Task: estimate the optB88-vdW result for MgAu2ZnIn (P3m1).
Answer: calculated band gap Eg 0.00 eV

Q: What does RS-DDH give for CdI2-type nickel(IV) oxide ([11-20], [0001] shear strain component = +1.5%)?
A: The calculated band gap Eg is 2.40 eV.

Q: What does HSE06 give for Hg4Se3Te (R3m)?
A: The calculated band gap Eg is 0.00 eV.

Q: What does GAM give for the mercury bromide HgBr3 (C2, No. 5)?
A: The calculated band gap Eg is 1.65 eV.

As measured, Ga2Se3 (Cc) has a band gap of 2.28 eV (optical absorption edge).
Task: estimate the mTASK result for beta-Ga2Se3 (Cc).
Answer: calculated band gap Eg 2.55 eV

Task: estimate the RS-DDH result for the lutetium scandium aluminum nitride LuSc2AlN4 (R3m, No. 160).
Answer: calculated band gap Eg 1.01 eV

Q: What does HSE06 give for intermetallic WGa (Cmcm, No. 63)?
A: The calculated band gap Eg is 0.00 eV.

Task: estimate the HSE06 result for MgScV2N (P4/mmm).
Answer: calculated band gap Eg 0.00 eV

Task: estimate the HSE06 result for the indium gallium aluminum antimonide InGaAlSb3 (Cm, No. 8).
Answer: calculated band gap Eg 0.70 eV

Q: What does TASK give for the lead silicide PbSi3 (P3m1, No. 156) (at the lattice parameters of SnSi3)?
A: The calculated band gap Eg is 0.00 eV.

Task: estimate the HSEsol result for the magnesium rhodium nitride MgRhN (P4/mmm, No. 123).
Answer: calculated band gap Eg 0.00 eV

In the lab, unstrained Ag2CdSiS4 (Pmn21) shows a band gap of 2.56 eV (powder, diffuse reflectance).
Q: What does LDA give for wurtz-stannite Ag2CdSiS4 ((010) biaxial strain, ε∥ = +1.6%, ε⊥ = 0)?
A: The calculated band gap Eg is 0.79 eV.

Q: What does HSE12 give for the cadmium zinc sulfide CdZn2S3 (Cc, No. 9)?
A: The calculated band gap Eg is 3.13 eV.

Task: estimate the HSE06 result for KLiSnS2 (C2/m) (at 1 GPa).
Answer: calculated band gap Eg 2.42 eV

Q: What does HSE06 give for Hf2PdCu3 (P4mm)?
A: The calculated band gap Eg is 0.00 eV.

Task: estimate the HISS+SOC result for the titanium niobium boride TiNb2B6 (R-3m, No. 166).
Answer: calculated band gap Eg 0.00 eV